Computed values

GaSe, two-dimensional (2D) nanosheet, ε_biax = +2.25% in plane | r2SCAN (remark: without LO-TO splitting) | highest optical phonon frequency at Γ: 300 cm^-1
LiAgGa₂ (space group Fm3̄m) | MACE-MPA-0 (machine-learned potential) (remark: without LO-TO splitting) | highest optical phonon frequency at Γ: 279 cm^-1
CdSe (space group P6₃mc), lattice parameters set to CdS values | PBEsol (remark: without LO-TO splitting) | highest optical phonon frequency at Γ: 230 cm^-1
Ca2Sc2O5 (space group Ima2) | SevenNet-0 (machine-learned potential) (remark: without LO-TO splitting) | highest optical phonon frequency at Γ: 709 cm^-1
Cs2SnClI5 (space group I4mm), at 2 GPa | PET-OMat-S (machine-learned potential) (remark: without LO-TO splitting) | highest optical phonon frequency at Γ: 247 cm^-1
In₂TeS (space group Fmmm) | MACE-MPA-0 (machine-learned potential) (remark: without LO-TO splitting) | highest optical phonon frequency at Γ: 305 cm^-1
tausonite (SrTiO₃), +2.4% isotropic strain within the (110) plane | PET-OMAD-S (machine-learned potential) (remark: without LO-TO splitting) | highest optical phonon frequency at Γ: 512 cm^-1; vs expt.: unstrained SrTiO3 (cubic perovskite, Pm-3m): highest zone-centre phonon = 546 cm⁻¹ (earlier experimental reports)
BaSrMn₂O₆ (space group P6̄m2) | PET-OMat-S (machine-learned potential) (remark: not the ground state; without LO-TO splitting) | highest optical phonon frequency at Γ: 652 cm^-1
NaCl-type CsI, +1.5% isotropic strain within the (001) plane | PBE (remark: without LO-TO splitting) | highest optical phonon frequency at Γ: 57 cm^-1; vs expt.: unstrained CsI (Pm-3m): highest zone-centre phonon = 63.7 cm⁻¹ (give or take 1.7)
Co2ZrSn2 (space group I4/mmm) | MACE-MPA-0 (machine-learned potential) (remark: without LO-TO splitting) | highest optical phonon frequency at Γ: 249 cm^-1
alpha-CsCl (space group Pm-3m) | LDA (remark: without LO-TO splitting) | highest optical phonon frequency at Γ: 112 cm^-1; vs expt.: CsCl (Pm-3m): highest zone-centre phonon = 101 cm⁻¹ (film, far-infrared transmission)
InGaSb₂ (space group P3m1), -3% [112̄0] uniaxial strain, lateral dimensions fixed | PBEsol (remark: without LO-TO splitting) | highest optical phonon frequency at Γ: 214 cm^-1